Within r²SCAN+rVV10, Ca$_{3}$FeNb$_{2}$O$_{9}$ (P-3m1) (remark: doubtful: it includes the strain energy of another functional's geometry) is found to have a formation energy of -2.9 eV per atom.
Within SevenNet-0 (machine-learned potential), Ni$_{2}$CuSn (Fm-3m) is found to have a formation energy of -0.1 eV per atom.
Within BLYP, LaOs$_{2}$Hg$_{2}$C (P4/mmm) (remark: doubtful: it includes the strain energy of another functional's geometry) is found to have a formation energy of -0.1 eV per atom.
Pb2FeNbO6 (Fm-3m) was studied in MS0 (remark: not the ground state; doubtful), where its formation energy equals -1.8 eV per atom.
Within DFT-LDA, La$_{3}$Rh$_{2}$InGa$_{2}$ (Amm2) is found to have a formation energy of -0.6 eV per atom.
Within DFT-LDA, AgInOS (P2$_{1}$/c) is found to have a formation energy of -0.9 eV per atom.
FeMn$_{3}$Ni$_{3}$ (R3m) was studied in BEEF-vdW (remark: doubtful: it includes the strain energy of another functional's geometry), where its formation energy equals 0.1 eV per atom.
Within GGA-PBEsol, Pu$_{2}$Pd$_{2}$In (P4/mbm) (remark: not the ground state) is found to have a formation energy of -0.6 eV per atom.
Hf$_{2}$TiWC$_{4}$ (C2/m) was studied in LAK (remark: doubtful: it includes the strain energy of another functional's geometry), where its formation energy equals -0.8 eV per atom.
Within MS2, HfVO$_{4}$ (C2/m) (remark: doubtful: it includes the strain energy of another functional's geometry) is found to have a formation energy of -3.1 eV per atom.
Sr$_{2}$Sc$_{2}$O$_{5}$ (P4/mmm) was studied in HSE, where its formation energy equals -3.3 eV per atom.
Within r²SCAN, RuAg$_{6}$Pd$_{2}$ (Immm) (remark: doubtful) is found to have a formation energy of 0.2 eV per atom.
In$_{6}$P$_{4}$SbAs (C222) was studied in r²SCAN, where its formation energy equals -0.3 eV per atom.
TaRhAuZn (I-4m2) was studied in r²SCAN, where its formation energy equals -0.2 eV per atom.
Within r²SCAN, Ir$_{3}$B$_{2}$ (Imma) (remark: doubtful: it includes the strain energy of another functional's geometry) is found to have a formation energy of -0.2 eV per atom.
Within SOGGA11, Ba$_{3}$V$_{2}$O$_{7}$ (I4/mmm) (remark: doubtful: it includes the strain energy of another functional's geometry) is found to have a formation energy of -2.2 eV per atom.
Within SCAN, Sn$_{2}$CdO$_{3}$ (Pmn2$_{1}$) (remark: doubtful: it includes the strain energy of another functional's geometry) is found to have a formation energy of -1.2 eV per atom.
B3Al3As2Sb4 (P3m1) was studied in PET-OMAD-S (machine-learned potential), where its formation energy equals 0.3 eV per atom.
Within PET-OMAD-S (machine-learned potential), YTi$_{2}$Ge$_{4}$ (Immm) is found to have a formation energy of -0.6 eV per atom.
Within GGA-PBEsol, IrMoO$_{5}$ (Pmma) is found to have a formation energy of -1.4 eV per atom.
Sn$_{2}$Pt$_{3}$S$_{5}$Se$_{5}$ (P3m1) was studied in rev-vdW-DF2, where its formation energy equals -0.4 eV per atom.
Experimentally, Ag3Sn (Pmmn) has a formation enthalpy of -18.76 kJ/mol (298.15 K, solid-state EMF at 327-427 K). Ag$_{3}$Sn (P6$_{3}$/mmc) was studied in HSE (remark: doubtful: it includes the strain energy of another functional's geometry), where its formation energy equals 0.0 eV per atom.
Within r²SCAN, AuZrP2 (P4/nmm, #129) is found to have a formation energy of -0.6 eV per atom.
Within r²SCAN, NaLi$_{3}$O$_{4}$ (P-1) (P-1 ordered phase, 56% dissimilar pairs) (remark: doubtful: a label or description may not fit the structure that was computed) is found to have a formation energy of -1.5 eV per atom.